Simulation summary

Task: estimate the G₀W₀@r2SCAN result for TaBO<sub>4</sub> in I4<sub>1</sub>/amd, tetragonal.
Answer: minimum direct G0W0 band gap (r2SCAN starting point) 5.66 eV and r2SCAN-based G0W0 direct–fundamental gap difference 0.04 eV

In experiments on TlInSe2 (I4/mcm), the smallest direct gap is 1.36 eV (TlSe type, single crystal, forbidden direct transition, extrapolated to zero pressure, optical absorption).
Task: estimate the G₀W₀@r2SCAN result for tetragonal TlInSe<sub>2</sub> (start: r²SCAN).
Answer: minimum direct G0W0 band gap (r2SCAN starting point) 1.53 eV and r2SCAN-based G0W0 direct–fundamental gap difference 0.00 eV

Task: estimate the G₀W₀@r2SCAN result for ordered CsHg<sub>0.5</sub>Cd<sub>0.5</sub>F<sub>3</sub> in Fm-3m, cubic (start: r²SCAN).
Answer: minimum direct G0W0 band gap (r2SCAN starting point) 4.87 eV and r2SCAN-based G0W0 direct–fundamental gap difference 0.00 eV

Measurements on KMgBi (P4/nmm) find a band gap of 0.02 eV (single crystal, 5.2 K, scanning tunnelling spectroscopy).
Q: What does G₀W₀@r2SCAN give for KMgBi in P4/nmm, tetragonal (start: r²SCAN)?
A: The minimum direct G0W0 band gap (r2SCAN starting point) is 1.42 eV and the r2SCAN-based G0W0 direct–fundamental gap difference is 0.00 eV.